Calculated properties

compound & symmetry & case & method & remark & result & experimental value \\
\hline
ThOSe (100) surface & P4/nmm, No. 129 & 6.0 Å film & r²SCAN+rVV10 & - & valence band maximum below the vacuum level 4.95 eV & - \\
Li-Zn compound LiZn & Pm$\bar{3}$m, No. 221 & (110) surface plane, 17.2 Å film & DFT-PBEsol & - & surface formation energy 0.63 J/m² & - \\
β-Ge$_{3}$N$_{4}$ (0001) surface & - & 4.7 Å film & DFT-PBE & - & electron affinity (EA) 5.77 eV & - \\
hexagonal WSi$_{2}$ (0001) surface & - & 11.0 Å film & hybrid DFT (HSE06) & - & work function φ 4.39 eV & WSi2 (I4/mmm): work function = 4.62 eV \\
rocksalt ZnO & Fm$\bar{3}$m, No. 225 & - & DFT-PBE & - & ΔH$_{f}$ -1.29 eV atom⁻¹ & ZnO (zincite, P63mc): formation enthalpy = -348 kJ/mol (298 K) \\
zirconium platinum silicide ZrPt$_{3}$Si$_{4}$ & Pm, No. 6 & - & DFT-PBE & - & electronic DOS in a window of about ±0.4 eV centered on the Fermi energy 0.478 states/eV per atom & - \\
AlAsO4 & P3121 & - & MACE-MPA-0+D3(BJ) (machine-learned potential) & - & ΔH$_{f}$ -2.16 eV atom⁻¹ & formation enthalpy = -1431.1 kJ/mol (298.15 K) \\
BaLiAgGeSe$_{4}$ & I$\bar{4}$, No. 82 & - & MACE-MPA-0 (machine-learned potential) & - & shear sound speed (polycrystalline) 1.728 km s⁻¹; θ$_{D}$ from the mean sound velocity 192.3 K & - \\
LiNbS3 & R3c & - & WC & doubtful: it includes the strain energy of another functional's geometry & ΔH$_{f}$ -0.96 eV atom⁻¹ & - \\
Fe-Co compound Fe$_{2}$Co & Fmmm, No. 69 & - & DFT-PBEsol & - & mean atomic volume 11.0 A^3/atom & - \\
BiSbSeTe$_{2}$ & Pm, No. 6 & - & DFT (LDA) & - & ΔH$_{f}$ -0.19 eV atom⁻¹ & - \\
MgCdCl4 & C2/m & sheet, 1 layer & PBE+D3(BJ) & - & calculated direct gap E$_{g}$,dir 4.256 eV & - \\
Ta3NbSe8 & - & sheet & DFT-PBEsol & doubtful: the cell and its end members may not have kept one structure & E$_{mix}$ (reference: TaSe$_{2}$ and NbSe$_{2}$ sheets of the same type) -1.409 meV atom⁻¹ & - \\
SrTiO$_{2}$Se & P4mm, No. 99 & neutral Se vacancy defect, 30-atom cell & DFT-PBEsol & - & calculated largest energy gap near the Fermi level 0.772 eV; calculated energy separation between the highest filled and lowest empty states 0.000 eV & - \\
Ni-Al compound NiAl & R$\bar{3}$m, No. 166 & Zn-for-Al substitution, 1 in 16 & PET-OMAD-S (machine-learned potential) & - & substitutional energy 0.47 eV & - \\
aluminum gallium oxide AlGaO$_{3}$ & P$\bar{1}$, No. 2 & - & DFT-PBE & - & calculated largest energy gap near the Fermi level 3.356 eV; calculated energy separation between the highest filled and lowest empty states 3.356 eV & AlGaO3 (alloy, R-3c): band gap = 6.45 eV (film, XPS energy-loss onset) \\
Ru$_{2}$GeSi (001) surface & P2$_{1}$, No. 4 & 14.5 Å film & PET-OMAD-S (machine-learned potential) & - & surface formation energy 2.43 J/m² & - \\
HfSnS4 & Imma & (110) surface, 10.2 Å film & DFT (r2SCAN) & - & electron affinity (EA) 5.05 eV & - \\
LiYNCl & R3m, No. 160 & neutral H at an interstitial site, 28-atom cell & SCAN & - & net magnetic moment of the simulation cell (spin only) 1 μB; maximum local spin moment 0.173 μB & - \\
Ba-Sr compound Ba$_{3}$Sr & Fm$\bar{3}$m, No. 225 & - & DFT-PBEsol & - & electronic DOS in a window of about ±0.2 eV centered on the Fermi energy 1.445 states/eV per atom; avg. Fermi velocity v$_{F}$ 2.652 10⁵ m/s & - \\
In2GaSb3 & Imm2 & (010) surface, 6.8 Å film & DFT (r2SCAN) & - & valence band maximum below the vacuum level 4.68 eV & - \\
Ta3Te5S & - & sheet & DFT (LDA) & - & calculated E$_{g}$ 0.00 eV & - \\
CaMgSi2O6 & R-3 & - & DFT-PBEsol & doubtful & harmonic mean of the directional hole effective masses 4.790 m₀ & - \\
CdPSe$_{3}$ & R$\bar{3}$, No. 148 & - & optB88-vdW & - & ΔH$_{f}$ -0.31 eV atom⁻¹ & - \\
InGaPAs (11$\bar{2}$0) surface & R3m, No. 160 & 6.2 Å film & DFT-PBE & - & valence band maximum below the vacuum level 5.12 eV & - \\
ZnB2CSi & Pmn21, no. 31 & - & PET-MAD-S 1.6 (machine-learned potential) & doubtful: it relaxed to a cell whose proportions differ from the given one's by over 8% & mean atomic volume 12.5 A^3/atom & - \\
α-CsCl (110) surface & - & 11.2 Å film & DFT (LDA) & - & electron affinity (EA) 1.12 eV & - \\
HfSTe & - & free-standing 2D crystal & DFT-PBE & - & work function φ 4.93 eV & - \\
LaSc7 & P-6m2 & - & DFT (LDA) & doubtful: it includes the strain energy of another functional's geometry & alloy formation energy referenced to the P63/mmc phases of scandium and lanthanum 34.56 meV atom⁻¹ & - \\
SnSi$_{4}$C$_{5}$ & P3m1, No. 156 & Bi-for-Sn substitution, 1 in 4 & DFT-PBE & - & net magnetic moment of the simulation cell (spin only) 0.937 μB; maximum local spin moment 0.151 μB & - \\
zinc-blende InSb & F-43m & (110) surface, 11.6 Å film & DFT (LDA) & - & valence band maximum below the vacuum level 4.61 eV & ionisation energy = 4.77 eV (single crystal, (110) face, photoelectric threshold) \\
gallium aluminum arsenide GaAl$_{3}$As$_{4}$ & Amm2, No. 38 & neutral Ga interstitial, 64-atom cell & DFT (r2SCAN) & - & max. displacement of host atoms 0.158 Å & - \\